{"compound": "O2Si", "space_group": "Ama2", "system": "biaxially strained by +1% in the (100) plane", "method": "PBEsol", "remark": "without LO-TO splitting", "highest optical phonon frequency at Γ [cm⁻¹]": 1194, "experiment": "unstrained O2Si (P42/mnm): highest zone-centre phonon = 966.2 cm⁻¹ (Raman)"}
{"compound": "Cs2F6Si", "space_group": "Fm-3m", "system": "P = 5 GPa", "method": "PBEsol", "remark": "without LO-TO splitting", "highest optical phonon frequency at Γ [cm⁻¹]": 727, "experiment": "Cs2F6Si (Fm-3m) at ambient pressure: highest zone-centre phonon = 723 cm⁻¹ (powder, infrared absorption in Nujol mull)"}
{"compound": "Co2Pd", "space_group": "P-3m1", "system": "biaxially strained by -1% in the (0001) plane", "method": "MEAM (force field)", "remark": "without LO-TO splitting", "highest optical phonon frequency at Γ [cm⁻¹]": 300}
{"compound": "AlO4P", "space_group": "I-4", "method": "r2SCAN", "remark": "without LO-TO splitting", "highest optical phonon frequency at Γ [cm⁻¹]": 1117}
{"compound": "open-framework Si (Si24)", "method": "PBEsol", "remark": "without LO-TO splitting", "highest optical phonon frequency at Γ [cm⁻¹]": 528, "experiment": "Si (diamond, Fd-3m): highest zone-centre phonon = 520.2 cm⁻¹ (single crystal, 298 K, Raman scattering)"}
{"compound": "CdMgTe2", "space_group": "P4/mmm", "method": "PBE", "remark": "without LO-TO splitting", "highest optical phonon frequency at Γ [cm⁻¹]": 132}
{"compound": "CdSSeZn", "space_group": "P3m1", "system": "biaxially strained by +1.2% in the (0001) plane", "method": "PBE", "remark": "without LO-TO splitting", "highest optical phonon frequency at Γ [cm⁻¹]": 277}
{"compound": "HfN2Zr", "space_group": "P4/mmm", "system": "biaxially strained by +2% in the (001) plane", "method": "PBEsol", "remark": "without LO-TO splitting", "highest optical phonon frequency at Γ [cm⁻¹]": 526}
{"compound": "AgMoO3", "space_group": "Pm-3m", "method": "MACE-MPA-0 (machine-learned potential)", "remark": "without LO-TO splitting", "highest optical phonon frequency at Γ [cm⁻¹]": 441}
{"compound": "Ge3P8Si3", "space_group": "P-6", "method": "PET-OMat-S (machine-learned potential)", "remark": "without LO-TO splitting", "highest optical phonon frequency at Γ [cm⁻¹]": 481}
{"compound": "C5Ge3Si2", "space_group": "Cm", "method": "GFN1-xTB (tight binding)", "remark": "without LO-TO splitting", "highest optical phonon frequency at Γ [cm⁻¹]": 908}
{"compound": "MoSTe", "space_group": "R3m", "system": "+3.6% biaxial strain in the (0001) plane", "method": "rev-vdW-DF2", "remark": "without LO-TO splitting", "highest optical phonon frequency at Γ [cm⁻¹]": 372}